* TiCo [P-6m2]: rSCAN (remark: doubtful: it includes the strain energy of another functional's geometry) E_form 0.11 eV per atom [measured: TiCo (Pm-3m): formation enthalpy -82.6 kJ/mol, or -0.428 eV/atom (298 K, direct synthesis calorimetry)]
* Ge7SeTe6 [R3], -3.6% biaxial strain in the (0001) plane: r2SCAN volume per atom 27.2 Å³ per atom
* monoclinic Mo3CrCN3 [Pm, #6]: PET-MAD-S 1.6 (machine-learned potential) volume per atom 9.7 Å³ per atom
* chalcopyrite magnesium silicon phosphide: PBE wavenumber of the lowest-lying optical phonon at the Brillouin zone centre (negative if imaginary) 122.3 cm^-1
* rock-salt zirconium mononitride: LDA DOS near EF (about ±0.2 eV) 0.320 states/eV per atom, Fermi-surface average of vF 10.51 10⁵ m/s, arithmetic mean of the Voigt and Reuss shear moduli 169.3 GPa, VRH Young's modulus 423.7 GPa, elastic constant C11 625.6 GPa, elastic constant C12 113.5 GPa [measured: shear modulus 157 GPa (cubic rocksalt), Young's modulus 510 GPa (fcc), C11 471 GPa (rock salt), C12 88 GPa (295 K, neutron scattering)]
* cubic Mn2Ta2O7 [Fd-3m, #227], -0.8% biaxial strain parallel to (001): SevenNet-l3i5 (machine-learned potential) (remark: not the ground state) strain energy Es 1.538 meV per atom, average in-plane normal stress (+ tensile, − compressive) -2.457 GPa
* orthorhombic GeSiO4 [Ima2, #46]: r2SCAN ρ_calc 2.250 g cm⁻³, mean nearest-neighbour (NN) spacing 1.645 angstrom, unit-cell parameter a 5.388 angstrom, b-axis length 9.244 angstrom, unit cell dimension c 9.761 angstrom, mean bond length between the Ge site and its 4 nearest neighbours 1.723 angstrom
* rhombohedral PtCu4Al2 [R3m, #160], ε_[0001] = +0.8%, uniaxial: PBEsol DOS near EF (about ±0.2 eV) 0.335 states/eV per atom, strain energy Es 0.335 meV per atom, uniaxial normal stress (compression negative) 1.356 GPa
* geikielite (magnesium metatitanate) [R-3, #148]: rigid-ion Morse (force field) arithmetic mean of the Voigt and Reuss shear moduli 78.90 GPa, VRH Young's modulus 204.1 GPa, elastic constant C11 324.2 GPa, elastic constant C12 127.8 GPa, elastic constant C13 81.59 GPa, elastic constant C33 267.6 GPa
* post-perovskite CaRhO3: r2SCAN volume per atom 11.1 Å³ per atom
* TiCuAl2 [Imm2]: PBE DOS near EF (about ±0.2 eV) 0.877 states/eV per atom, Fermi-surface average of vF 3.288 10⁵ m/s
* monoclinic MgZnTe2 [Cm, #8]: PBEsol volume per atom 30.6 Å³ per atom
* hexagonal CaCd5O6 [P-62m, #189]: MACE-MPA-0 (machine-learned potential) E_form -1.47 eV per atom
* SnSiO4 [Pnc2]: PBE average electron effective mass 0.26 m0
* tetragonal Pb2TiNbO6 [P4/mmm, #123]: PBE volume per atom 13.1 Å³ per atom
* orthorhombic Sr2RuO2S2 [Imm2, #44], +1% biaxial strain parallel to (001): r2SCAN strain energy Es 2.138 meV per atom, average in-plane normal stress (+ tensile, − compressive) 2.002 GPa